Within PBEsol, Sr₅Mg [R32, no. 155] (remark: doubtful: the average over energy may be far from the value at the Fermi level itself, and can even change the other way) is found to have a D(E) averaged from about 0.2 eV below to about 0.2 eV above E_F of 1.240 states/eV per atom. Sc₃WO [Pm3̄m, no. 221] was studied in PBEsol, where its ΔH_f equals -1.08 eV per atom. Na₂PbI₄ [Cmmm, no. 65] ((001)-plane biaxial strain: +1.2%) was studied in DD-RSH-CAM, where its calculated E_g^dir equals 4.664 eV. Pd₂Sn₃ [P3̄m1, no. 164] was studied in SG4 (remark: without LO-TO splitting), where its top zone-centre optical mode equals 145 cm⁻¹. BaSrZn₂Si₂ [P3̄m1, no. 164] was studied in r2SCAN+SOC, where its ΔH_f equals -0.49 eV per atom. Within r2SCAN, Cd₄HgSe₅ [I4̄, no. 82] is found to have a softest optical mode frequency at q = 0 (negative if unstable) of 33.74 cm⁻¹, an average lattice thermal conductivity at 300 K of 1.841 W m-1 K-1, a κ_ph(300 K) perpendicular to the c axis of 1.894 W m-1 K-1 and an average lattice thermal conductivity of the isotopically pure crystal at 300 K of 1.853 W m-1 K-1. Within MACE-MPA-0+D3(BJ) (machine-learned potential), In₃GaTe₄ [R3m, no. 160] is found to have a softest optical mode frequency at q = 0 (negative if unstable) of 17.39 cm⁻¹. Al2Y [I4/mmm] was studied in WC+SOC (remark: doubtful), where its average band velocity magnitude at E_F equals 5.024 10⁵ m/s. Within BLYP+D3(BJ), GaAlNP [R3m, no. 160] ((0001)-plane biaxial strain: +1%) is found to have a mean atomic volume of 16.1 Å³/atom. Within PBEsol, In₂SSeTe [Cm, no. 8] is found to have a shear modulus (VRH average) of 11.63 GPa, an E_Hill of 29.76 GPa, an isotropic Poisson ratio (VRH) of 0.279, an aggregate compressional wave velocity V_P of 2.705 km/s and a transverse acoustic velocity v_T in polycrystalline form of 1.497 km/s. Within PBEsol, ScYTa₂O₈ [P2, no. 3] is found to have a calculated E_g^dir of 4.242 eV. TiCoAl [I4mm, no. 107] (uniaxial strain ∥ [001]: -1%) was studied in PBEsol, where its ρ(300 K) equals 41.1 micro-ohm cm. Within PBEsol, La₂Tl₂SSe₃ [P3m1, no. 156] (lattice fixed to that of Y₂Tl₂SSe₃) is found to have a static ε_r of 19.3. Within r2SCAN, MgHfAs2 [R-3m] is found to have a softest optical mode frequency at q = 0 (negative if unstable) of 102.5 cm⁻¹. Within PET-MAD-S 1.6 (machine-learned potential), Ca₈Cd₃Ag [P422, no. 89] is found to have an elastic stiffness constant C44 of 12.28 GPa, an isotropic Poisson ratio (VRH) of 0.292, an aggregate compressional wave velocity V_P of 3.655 km/s, a transverse acoustic velocity v_T in polycrystalline form of 1.981 km/s and a Debye temperature Θ_D from the average sound velocity of 204.9 K. MgNb2Ni3 [P4/mmm] (-0.8% biaxial strain in the (001) plane) was studied in HSEsol, where its D(E) averaged from about 0.2 eV below to about 0.2 eV above E_F equals 0.416 states/eV per atom, its strain energy equals 1.497 meV per atom and its average in-plane stress (σ_xx + σ_yy)/2 (tensile > 0) equals -2.470 GPa. Within HSE06, TeO₂ (tellurium dioxide) [Fdd2, no. 43] (sheared by +3% between the [100] and [010] axes) is found to have a calculated E_g^dir of 5.194 eV, a strain energy of 5.004 meV per atom and a τ_shear of 3.281 GPa. Measurements on unstrained TeO2 (alpha-TeO2 (paratellurite), P41212) find a smallest direct gap of 3.79 eV (powder, diffuse reflectance spectroscopy). Ga₄NP₂As [I4̄2m, no. 121] (sheared by +3.6% between the [110] and [001] axes) was studied in GFN1-xTB (tight binding), where its strain energy equals 4.111 meV per atom and its τ_shear equals 1.827 GPa. Within PBEsol+DMFT, 1T-manganese diselenide [P3̄m1, no. 164] ((0001)-plane biaxial strain: +1.5%) is found to have a calculated band-gap energy of 0.00 eV. Within rVV10, 1T-titanium diselenide [P3̄m1, no. 164] is found to have a ΔH_f of -1.08 eV per atom. LiScPtSi [F4̄3m, no. 216] was studied in r2SCAN, where its lattice constant a equals 6.180 Å, its calculated density equals 7.742 g/cc, its mean NN distance equals 2.676 Å, its smallest first-neighbour distance of silicon equals 2.676 Å and its distance from silicon to the furthest atom in its first coordination sphere equals 2.676 Å. MgScAu₂Si₂ [P6̄m2, no. 187] was studied in PET-OMAD-S (machine-learned potential), where its softest optical mode frequency at q = 0 (negative if unstable) equals 75.42 cm⁻¹. Within PBEsol, Pd2InAl [Fm-3m] is found to have a ΔH_f of -0.66 eV per atom. AlVO₄ (aluminum vanadate) [F4̄3m, no. 216] ((001)-plane biaxial strain: +2%) was studied in HSE06, where its mean atomic volume equals 20.9 Å³/atom. TaMo5 [Cmmm] was studied in optPBE-vdW, where its ΔH_f equals -0.09 eV per atom. BaAl₂ZrO₆ [P3̄m1, no. 164] was studied in PBEsol, where its static ε_r equals 20.0. Within MACE-MPA-0 (machine-learned potential), AuPbBi [F4̄3m, no. 216] is found to have a mean atomic volume of 29.6 Å³/atom. VTi2Se6 [R-3] was studied in HSE06+D3(BJ), where its ΔH_f equals -1.14 eV per atom. InGaAl₂P₄ [Amm2, no. 38] ((001) in-plane biaxial strain of +1%, no out-of-plane cell relaxation) was studied in WC, where its calculated band-gap energy equals 1.28 eV. CaPdGa2Si [I4mm] was studied in PET-OMat-S (machine-learned potential), where its mean atomic volume equals 19.1 Å³/atom. Mg₂SnPbS₂Se₂ [Cm, no. 8] (uniaxial strain ∥ [001]: +2%) was studied in PBEsol, where its mean atomic volume equals 22.7 Å³/atom. Sr₃ZnN₂O [P4/mmm, no. 123] was studied in TM, where its calculated E_g^dir equals 0.972 eV.